Q: What does HSE06@PBE give for InBiS2 (P3m1) (at 1.5 GPa)?
A: The computed band gap is 1.14 eV.

As measured, unstrained Mo2N (phase not stated) has a band gap of 0 eV (a metal, no gap).
Task: estimate the DFT-PBE result for Mo2N (I4_1/amd) (biaxial ε∥ = +1.2%, (001) plane).
Answer: computed band gap 0.00 eV

In the lab, LaLuO3 (Pnma) shows an optical gap of 5.6 eV (at an unstated temperature, on a single crystal).
Task: estimate the DFT-HSE06 result for LaLuO3 (P3m1).
Answer: computed band gap 5.69 eV

Q: What does r2SCAN0 give for Li2NbO6Sb (Amm2)?
A: The computed band gap is 4.20 eV.

Task: estimate the DFT (LDA) result for cubic CsF3Pb (Pm-3m).
Answer: computed band gap 2.21 eV

Experimentally, LaO3Sc (Pnma) at ambient pressure has a band gap of 6.0 eV (onset of optical conductivity).
Task: estimate the DFT-HSE06 result for LaO3Sc (P3m1) (at p = 8 GPa).
Answer: computed band gap 5.19 eV

Q: What does DFT-PBE give for S2Sn3Te (P-3m1)?
A: The computed band gap is 0.00 eV.

Task: estimate the DFT-PBE result for tetragonal S2Si (keeping the GeS2 lattice).
Answer: computed band gap 3.22 eV

Q: What does revPBE+D3(BJ) give for Al3As6Ga2In (Cm) (biaxial ε∥ = -0.5%, (001) plane)?
A: The computed band gap is 0.76 eV.

Q: What does PBE0@PBE give for Al2As5Ga4P (Cm) (biaxial ε∥ = +1.5%, (100) plane)?
A: The computed band gap is 2.11 eV.

In experiments on unstrained InS (orthorhombic, Pnnm), the band gap is 2.07 eV (4.2 K).
Q: What does DFT-PBE give for InS (I4/mcm) ([001] axis strained uniaxially by +1.5%)?
A: The computed band gap is 0.34 eV.

Task: estimate the PBE0 result for YSc4AlN6 (P4mm) (remark: doubtful: the step to a band edge, which was taken from another method's bands, may not hold here).
Answer: computed band gap 1.31 eV

Task: estimate the LDA (VWN) result for LaLuCO (R3m) (+3% uniaxial strain along [0001]) (remark: doubtful: the gap is so narrow that the bands may be crossed or inverted).
Answer: computed band gap 0.14 eV

Task: estimate the r2SCAN+rVV10 result for Ga2GeTe4 (R-3m) (keeping the GeSb2Te4 lattice).
Answer: computed band gap 0.00 eV

Q: What does DFT (LDA) give for AuCoNbY (Amm2) (+1.5% strain along [001], no Poisson relaxation)?
A: The computed band gap is 0.00 eV.

Q: What does DFT-PBE give for GeO4Si (P-6m2)?
A: The computed band gap is 4.31 eV.